Calculated properties

[r²SCAN+U] TbBiV2W2O12 (P2_1): volume = 12.1 Å3/atom
[r2SCAN meta-GGA] Rb3AgAu3 (Cmcm): volume = 31.7 Å3/atom
[r2SCAN meta-GGA] cubic perovskite BaMoO3: volume = 13.3 Å3/atom
[r²SCAN+rVV10] CuMg2Se6 (Pnnm): volume = 21.7 Å3/atom
[rev-vdW-DF2] TiTe5 (Cmcm): volume = 31.5 Å3/atom
[r2SCAN meta-GGA] SrMg3Zn2 (P6/mmm): volume = 23.7 Å3/atom
[HSE06 hybrid DFT] Cs3AuSi4 (Pmmn): volume = 35.7 Å3/atom
[revTPSS] TcPdAs6 (Pn-3): volume = 19.7 Å3/atom
[r²SCANh] Sn3GeS4 (R3): volume = 25.2 Å3/atom
[r2SCAN meta-GGA] Rb2TiMo3O12 (C2): volume = 17.9 Å3/atom
[r2SCAN meta-GGA] ruthenium tetraphosphide (C2/c): volume = 15.5 Å3/atom [measured: RuP4 (P-1): volume 15.44 Å³/atom (diffraction)]
[r2SCAN meta-GGA] Bi3Rh3O11 (P-1): volume = 12.6 Å3/atom